Calculated properties

Task: estimate the SevenNet-l3i5+D3(BJ) (machine-learned potential) result for ordered W0.5Mo0.5S1.75Se0.25 [P3m1, trigonal] (+2% isotropic strain within the (0001) plane).
Answer: volume 18 Å³ per atom

Task: estimate the MACE-MPA-0 (machine-learned potential) result for As1 La1 [P63/mmc, hexagonal] (initially NiAs-type).
Answer: volume 30 Å³ per atom
Experimentally, As1 La1 (Fm-3m) has a volume of 29.09 Å³/atom (diffraction).

Task: estimate the DFT-LDA result for In2 O3 [Pbcn, orthorhombic].
Answer: volume 12 Å³ per atom
Experimentally, In2 O3 (R-3c) has a volume of 12.61 Å³/atom (diffraction).

Q: What does PET-OMat-S+D3(BJ) (machine-learned potential) give for Al2 O5 Si1 [Cmcm, orthorhombic]?
A: The volume is 9 Å³ per atom.
Measurements on Al2 O5 Si1 (P-1) find a volume of 9.14 Å³/atom (diffraction).

Task: estimate the r²SCAN result for O2 Sm2 Te1 [I4/mmm, tetragonal].
Answer: volume 21 Å³ per atom
When O2 Sm2 Te1 (I4/mmm) is measured, the volume is 20.23 Å³/atom (diffraction).

Q: What does PBE+D3(BJ) give for Mo2 Re1 S6 [Cm, monoclinic] (-4.5% isotropic strain within the (001) plane)?
A: The volume is 16 Å³ per atom.

Q: What does GGA-PBEsol give for Ir1 O4 Ti1 [Cmmm, orthorhombic] (+1% [001] uniaxial strain)?
A: The volume is 11 Å³ per atom.

Task: estimate the GGA-PBE result for ordered Hf0.25Ti0.75O2 [Cmmm, orthorhombic] (-1.5% isotropic strain within the (010) plane).
Answer: volume 11 Å³ per atom

Task: estimate the GGA-PBEsol result for Co7 Cu1 Nb4 [P2/m, monoclinic] (+1.5% [001] uniaxial strain).
Answer: volume 12 Å³ per atom

Task: estimate the GGA-PBE result for Tm3Ni3Pb4 [I-43d].
Answer: volume 22 Å³ per atom

Task: estimate the GFN1-xTB (tight binding) result for ordered Si0.5Ge0.25Sn0.25 [P-4m2, tetragonal].
Answer: volume 25 Å³ per atom

Q: What does GGA-PBEsol give for Al2 Co1 Rh1 [P4/mmm, tetragonal]?
A: The volume is 12 Å³ per atom.

Task: estimate the DFT-LDA result for S5 V2 [I4/mmm, tetragonal] (under an applied pressure of 1.5 GPa).
Answer: volume 27 Å³ per atom

Q: What does GGA-PBEsol give for Ge1 Na4 O3 [Cc, monoclinic]?
A: The volume is 15 Å³ per atom.

Task: estimate the PET-OMat-S (machine-learned potential) result for Ag1 Cr1 Se2 [R3m, rhombohedral] (-1.5% isotropic strain within the (11-20) plane).
Answer: volume 21 Å³ per atom
In the lab, unstrained Ag1 Cr1 Se2 (R3m) shows a volume of 20.66 Å³/atom (4 K, diffraction).

Q: What does optB86b-vdW give for ordered In0.5Ga0.5S [P-6m2, hexagonal]?
A: The volume is 24 Å³ per atom.

Q: What does PET-OMAD-S (machine-learned potential) give for La2 Ni1 S6 Zn1 [R-3, rhombohedral] (under an applied pressure of 2 GPa)?
A: The volume is 19 Å³ per atom.

Task: estimate the r²SCAN result for ordered Sn0.75Ge0.25Se [I4/mmm, tetragonal].
Answer: volume 26 Å³ per atom

Task: estimate the MACE-MPA-0 (machine-learned potential) result for C15 TaV2 [Fd-3m, cubic].
Answer: volume 15 Å³ per atom
In the lab, TaV2 (Fd-3m) shows a volume of 15.29 Å³/atom (diffraction).

Task: estimate the GGA-PBE result for C3 Ge3 Si2 [P3m1, trigonal].
Answer: volume 14 Å³ per atom

Task: estimate the GGA-PBE result for Ag1 Au1 Zn6 [R-3m, rhombohedral] (under an applied pressure of 5 GPa).
Answer: volume 15 Å³ per atom

Task: estimate the GGA-PBEsol result for ordered In0.5Al0.5N [R-3m, rhombohedral] (+1% isotropic strain within the (0001) plane).
Answer: volume 11 Å³ per atom

Q: What does GGA-PBE give for HfZrN2 [P4/mmm]?
A: The volume is 12 Å³ per atom.

Task: estimate the GGA-PBEsol result for B2 Fe1 Ni1 [Amm2, orthorhombic] (-0.5% isotropic strain within the (001) plane).
Answer: volume 8 Å³ per atom